DFT results

At the GGA-PBEsol level, tetragonal SiS2 [I-42d] (-0.5% uniaxial strain along [100]) shows a volume of 21.6 Å³ per atom. Measurements on unstrained SiS2 (I-42d) find a volume of 21.34 Å³/atom (diffraction).
According to r2SCAN+D4, Ca2SiO4 [Fddd] has a volume of 13.0 Å³ per atom. As measured, Ca2SiO4 (P21/c) has a volume of 12.36 Å³/atom (diffraction).
At the HSE06 level, NaAlS<sub>2</sub> [R-3m] shows a volume of 21.3 Å³ per atom.
According to r²SCAN, MgZnS2 [I-42d] has a volume of 21.1 Å³ per atom.
According to rev-vdW-DF2, HfSe<sub>2</sub> [R-3m] has a volume of 25.6 Å³ per atom.
According to GGA-PBEsol, SrYAu2Ga2 [P-3m1] has a volume of 22.2 Å³ per atom.
According to r²SCAN, In4Al2N5As [P3m1] has a volume of 15.7 Å³ per atom.
At the HSEsol level, CuHg<sub>2</sub>BS<sub>4</sub> [I-4] shows a volume of 18.7 Å³ per atom.
According to LDA, CsHO [Cmc2<sub>1</sub>] ((001) plane strained biaxially by -3%) has a volume of 15.9 Å³ per atom.
According to r²SCAN, LaPdAs [I41md] has a volume of 22.8 Å³ per atom.
At the LDA level, Mg<sub>2</sub>Zn<sub>2</sub>SeTe<sub>3</sub> [P-4m2] shows a volume of 28.1 Å³ per atom.
At the r²SCAN level, Mg<sub>2</sub>ScSn [P4/mmm] (under 2 GPa) shows a volume of 21.0 Å³ per atom.
At the PET-OMAD-S (machine-learned potential) level, Pb2CdS2Se [P-3m1] shows a volume of 24.4 Å³ per atom.
At the GGA-PBEsol level, Na<sub>2</sub>LiTaS<sub>4</sub> [P-42m] (under uniaxial strain of +1% in the [100] direction) shows a volume of 35.9 Å³ per atom.
According to GGA-PBEsol, Cd<sub>5</sub>Cu [P4/mmm] has a volume of 19.0 Å³ per atom.
According to r²SCAN, Zn<sub>2</sub>Al [I4/mmm] has a volume of 15.7 Å³ per atom.
According to r²SCAN, ordered InAs<sub>0.25</sub>Sb<sub>0.75</sub> [Pmm2] has a volume of 33.5 Å³ per atom.
According to GGA-PBEsol, InZrF<sub>5</sub> [Imm2] has a volume of 21.3 Å³ per atom.
According to r²SCAN, Pt<sub>6</sub>SnPb<sub>5</sub> [R32] ((0001) plane strained biaxially by -1.5%) has a volume of 21.5 Å³ per atom.
According to r2SCAN+D3(BJ), CS<sub>2</sub> [R-3c] (under 2 GPa) has a volume of 21.9 Å³ per atom.
At the r²SCAN level, CsCuS [Cmcm] shows a volume of 37.1 Å³ per atom.
At the r2SCAN+rVV10 level, YFeB [P4/nmm] shows a volume of 15.7 Å³ per atom.
At the PET-OMat-S+D3(BJ) (machine-learned potential) level, YSi<sub>2</sub>NbO<sub>8</sub> [I-4] shows a volume of 10.1 Å³ per atom.
At the HISS level, Ti<sub>3</sub>Cu<sub>4</sub> [I4/mmm] (under uniaxial strain of -1% in the [001] direction) shows a volume of 13.7 Å³ per atom. Experimentally, unstrained Ti3Cu4 (I4/mmm) has a volume of 13.86 Å³/atom (diffraction).
At the GGA-PBEsol level, NbTa<sub>2</sub>Mo [F-43m] shows a volume of 16.9 Å³ per atom.
According to GGA-PBEsol, Ga<sub>2</sub>NAs [P3m1] has a volume of 16.6 Å³ per atom.
At the r2SCAN+SOC level, Ga2Se2Te [I41md] (-0.5% uniaxial strain along [001]) shows a volume of 29.1 Å³ per atom. In experiments on unstrained Ga2Se2Te (I41md), the volume is 28.26 Å³/atom (diffraction).
At the GGA-PBEsol level, Zn4S3Te [R3m] shows a volume of 21.2 Å³ per atom.
According to PET-OMAD-S (machine-learned potential), Ti<sub>5</sub>Zn [P4/mmm] (remark: doubtful: it relaxed to a cell whose proportions differ from the given one's by over 8%) has a volume of 16.0 Å³ per atom.
According to MACE-MPA-0 (machine-learned potential), ZnIn<sub>2</sub>HfO<sub>6</sub> [R3] has a volume of 12.5 Å³ per atom.
At the r²SCAN level, NaCaCdAs [F-43m] shows a volume of 24.2 Å³ per atom.
At the rigid-ion Morse (force field) level, MgO [P42/mnm] (-0.5% uniaxial strain along [110]) shows a volume of 12.6 Å³ per atom. Measurements on unstrained MgO (Fm-3m) find a volume of 9.35 Å³/atom (300 K, diffraction).